LDA run on Cd₄S₂SeTe (No. 121) finished: formation energy = -0.54 eV/atom
PBEsol+D3(BJ) run on SrC₂-I, under biaxial strain of -3% in the (001) plane finished: average volume per atom = 17.2 Å³ per atom; vs experiment: unstrained SrC2 (I4/mmm): volume 19.09 Å³/atom (diffraction)
SCAN run on LiScC (No. 216), uniaxial strain ∥ [111]: +2% finished: average volume per atom = 12.5 Å³ per atom
optB86b-vdW+U run on GdSnC (No. 129), in the GdSnO lattice finished: electronic density of states near the Fermi level (within about 0.2 eV) = 0.611 states/eV per atom, max. atomic spin moment ms = 6.853 μB